formula  symmetry  case  functional  result  lab value
Ba2ScHO3  I4mm  -  r2SCAN+rVV10  calculated band gap 4.04 eV  -
CaAl2P2  R-3m  -  HSE06 hybrid DFT  calculated band gap 0.83 eV  -
Co3F14  P-3  -  r2SCAN meta-GGA  calculated band gap 0.47 eV  -
CoNi2Cu  P4/mmm  -  r2SCAN meta-GGA  largest atomic moment 2.03 μB; magnetisation 0.84 T; size of the spin polarisation at Fermi level 61 %; lead of parallel spins over the best other order 7 meV per magnetic atom  -
CaO2  I4/mmm  -  r2SCAN meta-GGA  calculated least direct gap 3.70 eV  -
calcium ferrite-type NaMn2O4  -  -  r2SCAN+U  magnetic moment 1.00 μB per atom  -
ZrTiO4  P2/c  -  DFT (PBE)  density 5.18 g/cm³; energy above competing phases 26 meV/atom; cohesive energy 7.21 eV/atom  ZrTiO4 (orthorhombic, Pbcn): density = 5.15 g/cm³ (theoretical density from unit cell)
PaNiC2  P4/nmm  -  r2SCAN meta-GGA  largest atomic moment 0.59 μB; magnetisation 0.00 T; size of the spin polarisation at Fermi level 0.0 %; lead of parallel spins over the best other order -6.6 meV per magnetic atom  -
Cs2CdI4  I-42m  -  r2SCAN+rVV10  volume 46.6 Å³ per atom  Cs2CdI4 (P21/m): volume = 48.51 Å³/atom (diffraction)
As2O3  Fdd2  gap: HSE06, wavelength: 589, thickness: 500  an independent-particle absorption spectrum (r2SCAN+rVV10, shifted to HSE06's gap)  calculated height of the onset of absorption above the band gap 0.30 eV; spread of the onset of absorption between polarisations 0.16 eV; absorption coefficient at 589 nm 0.00 per μm; limiting solar efficiency of a film 500 nm thick 0.0 %; refractive index at 589 nm 1.87; birefringence at 589 nm 0.113  As2O3 (claudetite): refractive index = 1.92 (at 589 nm, anisotropic crystal); As2O3 (claudetite, P21/c): size of the birefringence = 0.14 (greatest minus least index)
Li5Fe2N4  I222  -  DFT (PBE)  density 3.22 g/cm³; energy above competing phases 18 meV/atom; cohesive energy 3.94 eV/atom  -
Li5Lu5Mg2O12  F222  -  DD-RSH-CAM with spin-orbit coupling  calculated excess of the least direct gap over the band gap by DD-RSH-CAM 0.00 eV  -